First-principles data

NbS2Br2 in P-1, no. 2 by r2SCAN+D4 => net magnetic moment 0.0 μB per atom
AgPd2Sr2 in Immm, no. 71 by linear response in PBEsol => electron-phonon coupling λ 0.14
V2MoO8 in Cm by r2SCAN meta-GGA => theoretical band gap 1.4 eV
AlSrSi in P-6m2, no. 187 by rev-vdW-DF2 => volume 24 Å³ per atom
Ni2Ho2LiB6 in Cmmm, no. 65 by r2SCAN meta-GGA (remark: 4f moments left out) => net magnetic moment 0.0 μB per atom
Y2TeF4 in R-3m, no. 166 by r2SCAN, of the electrons alone, at long wavelengths => refractive index 2.196, birefringence 0.185
hafnium silicon telluride in P4/nmm, no. 129 by r2SCAN meta-GGA => volume 23 Å³ per atom [experiment: volume 21.84 Å³/atom (diffraction)]
CdPt3 in Cmmm, no. 65 by r2SCAN meta-GGA => volume 16 Å³ per atom
KInCl4 in I41/a by HSE06 hybrid DFT => theoretical least direct gap 5.00 eV
rhombohedral lanthanum tungsten nitride by r2SCAN meta-GGA => density 9.34 g/cm³, energy above competing phases -93 meV/atom, cohesive energy 6.47 eV/atom
AlReB in Cmcm, no. 63 by r2SCAN+rVV10 => highest plasma frequency of any direction 5.78 eV, difference between the highest and the lowest plasma frequency 3.05 eV
Sn2K2O3 in Pmmn, no. 59 by r2SCAN meta-GGA => formation energy -1.6 eV per atom